According to DFT-PBE, AlB2-type vanadium diboride (P6/mmm, hexagonal) (-1% biaxial strain in the (0001) plane) has an a-axis length of 2.967 angstrom, a lattice parameter c of 3.044 angstrom, a density ρ of 5.193 g/cc, an average nearest-neighbor distance of 1.906 angstrom, a minimum first-shell distance around B of 1.713 angstrom and a longest B–X distance (X = first-shell neighbor) of 1.713 angstrom. In the lab, unstrained VB2 (P6/mmm) shows a = 3.006, c = 3.056 Å. In the lab, unstrained VB2 (hexagonal, P6/mmm) shows a density of 5.1 g/cm³ (X-ray).

At the DFT (LDA) level, tetragonal Mn2AgAl (P4/mmm, tetragonal) (spins alternating (110) planes) shows an electronic density of states near the Fermi level (within about 0.4 eV) of 1.250 states/eV per atom, a maximum local spin moment of 2.537 μ_B and an energy relative to the FM-initialized state of 117.3 meV per Mn atom.

According to GW (G0W0@PBE), WMoSe4 (P-6m2) (at 4.5 GPa) has a calculated smallest direct gap of 1.916 eV. As measured, WMoSe4 (alloy, P63/mmc) at ambient pressure has a smallest direct gap of 1.56 eV (optical absorption at room temperature).

At the MS2 level, trigonal ordered ZrS0.5Se0.5Te (P3m1, trigonal) (on the lattice of Mo2SSeTe2) shows an electronic density of states near the Fermi level (within about 0.2 eV) of 0.902 states/eV per atom.

At the DFT (LDA) level, NaInW2O8 (P2/c) (P2/c order with 0% unlike pairs) shows an a-axis length of 9.959 angstrom, a cell length b of 5.760 angstrom, a lattice parameter c of 5.005 angstrom, a density ρ of 7.328 g/cc, an average nearest-neighbor distance of 1.893 angstrom and a conventional-cell β of 90.97 degrees. Experiment gives NaInW2O8 (P2/c) a = 10.08, b = 5.81, c = 5.03 Å (X-ray diffraction, on the paper's own axes) and a density of 7.14 g/cm³ (X-ray density, X-ray diffraction).

At the DFT-PBE level, AlSb (aluminium antimonide) shows a cell volume per atom of 30 Å^3/atom. Measurements on it find a volume of 28.86 Å³/atom (diffraction).

According to DFT-PBEsol, GeSiO4 (Cc) has an average electron effective mass of 0.53 m₀.

At the DFT-PBE level, tetragonal RbCuAlN2 (P-4m2, tetragonal) (-1% biaxial strain in the (001) plane) (remark: doubtful) shows an avg. in-plane stress (+ = tension) of -1.563 GPa.

According to DFT-r2SCAN, tetragonal TaWC2 (P4/mmm, tetragonal) (+1.5% biaxial strain in the (001) plane) has an electronic density of states near the Fermi level (within about 0.2 eV) of 0.399 states/eV per atom, a Fermi-surface average of vF of 8.408 10⁵ m/s and an avg. in-plane stress (+ = tension) of 12.27 GPa.

At the DFT-PBE level, trigonal TiScO3 (P3m1, trigonal) (at 5 GPa) shows a magnetic moment per atom of 0.2 Bohr magnetons per atom.

According to r²SCAN+rVV10, trigonal ordered HfS1.75Se0.25 (P3m1, trigonal) (-2.25% biaxial strain in the (0001) plane) has a calculated smallest direct gap of 1.087 eV.

At the DFT-HSE06 level, B20 iron monosilicide (remark: doubtful: the step to a band edge, which was taken from another method's bands, may not hold here) shows a calculated smallest direct gap of 1.470 eV. When it is measured, the smallest direct gap is 0.07 eV (cubic FeSi (B20), single crystal, 7 K, spectroscopic ellipsometry).

According to DFT-PBE, an atomically thin sheet of MnBi2S2Te2 has a calculated E_gap of 0.5 eV.

At the DFT (LDA) level, MnTe (P63/mmc) (remark: doubtful) shows an electronic density of states near the Fermi level (within about 0.2 eV) of 0.526 states/eV per atom.

According to DFT (LDA), Mn2CoNiP2 (Pmn21) has a magnetic moment per atom of 0.8 Bohr magnetons per atom.

According to GW (G0W0@PBE), Al4PAs3 (Pmm2) (+3% biaxial strain in the (001) plane, other dimensions held) has a calculated smallest direct gap of 1.934 eV.

According to DFT-PBEsol, tetragonal ZrSi3O8 (P-4m2, tetragonal) (+3% biaxial strain in the (001) plane, other dimensions held) has an average nearest-neighbor distance of 1.676 angstrom, a minimum first-shell distance around O of 1.640 angstrom and a longest O–X distance (X = first-shell neighbor) of 1.665 angstrom.

According to MACE-MPA-0 (machine-learned potential), TiBiAl2O6 (P4/mmm) has a cell volume per atom of 10 Å^3/atom.

At the DFT-HSE06 level, trigonal ordered Mg0.25Zn0.75Se0.5Te0.5 (P3m1, trigonal) (+2.4% biaxial strain in the (0001) plane, other dimensions held) shows a calculated E_gap of 1.6 eV.

At the DFT-PBE level, tetragonal ScNbO4 (scandium orthoniobate) (P-4m2, tetragonal) (remark: doubtful) shows an average electron effective mass of 0.64 m₀.

At the DFT-PBEsol level, Sc5In2N7 (Immm) (-2.4% uniaxial strain along [100]) shows an E_strained − E_unstrained of 8.117 meV per atom and a uniaxial tensile stress (negative in compression) of -9.285 GPa.

At the DFT (LDA) level, tetragonal Fe3Pt (P4/mmm, tetragonal) (on the lattice of Fe3Co) shows a magnetic moment per atom of 1.8 Bohr magnetons per atom. As measured, unstrained Fe0.75Pt0.25 (Pm-3m) has a saturation moment per atom of 2.15 μB.

At the SevenNet-l3i5 (machine-learned potential) level, orthorhombic ordered Hf0.6Zr0.2Ti0.2N (Imm2, orthorhombic) (+1.5% biaxial strain in the (001) plane) shows a cell volume per atom of 12 Å^3/atom.

At the PBE+U level, CaNiSi2O6 (C2/c) shows a magnetic moment per atom of 0.2 Bohr magnetons per atom.

According to DFT (LDA), monoclinic ordered HgSe0.75Te0.25 (Cm, monoclinic) (remark: doubtful) has a cell volume per atom of 29 Å^3/atom.

At the DFT-PBE level, tetragonal ordered Ge0.2Si0.8C (I-4m2, tetragonal) (on the lattice of SnSi4C5) shows a softest optical mode frequency at q = 0 (negative if unstable) of 177.8 cm⁻¹, an ε∞ (isotropic average) of 7.463 and an orientationally averaged refractive index in the long-wavelength limit of 2.732.

According to rVV10, hexagonal TiMoTe4 (P-6m2, hexagonal) (+1.2% biaxial strain in the (0001) plane) has a calculated E_gap of 0.0 eV.

According to DFT-r2SCAN, rutile SnO2 (P42/mnm) has a ΔE (vs. C2221 phase) of -491.4 meV per atom.

At the DFT-PBEsol level, monoclinic Ti3NbB4 (Pm, monoclinic) (-2.4% biaxial strain in the (010) plane) shows an electronic density of states near the Fermi level (within about 0.2 eV) of 0.457 states/eV per atom.

According to DFT-PBEsol, trigonal AgInOS (P3m1, trigonal) (at 2 GPa) has an electronic density of states near the Fermi level (within about 0.2 eV) of 0.397 states/eV per atom and a Fermi-surface average of vF of 2.930 10⁵ m/s.

At the DFT-PBEsol level, cubic WO2 (tungsten(IV) oxide) (Fm-3m, cubic) (at 6 GPa) shows an a-axis length of 4.866 angstrom, a density ρ of 12.44 g/cc, an average nearest-neighbor distance of 2.107 angstrom and a mean distance d_avg of the 8 nearest atoms from the W site of 2.107 angstrom. Experimentally, WO2 (MoO2 type, monoclinic, P21/c) at ambient pressure has a density of 10.82 g/cm³ (X-ray).

At the DFT-PBE level, cubic VAg3 (Pm-3m, cubic) (-0.5% uniaxial strain along [111]) shows an a-axis length of 4.132 angstrom, a density ρ of 8.819 g/cc, an average nearest-neighbor distance of 2.915 angstrom, a minimum first-shell distance around Ag of 2.915 angstrom, a longest Ag–X distance (X = first-shell neighbor) of 2.928 angstrom and an average transverse strain of 0.148 %.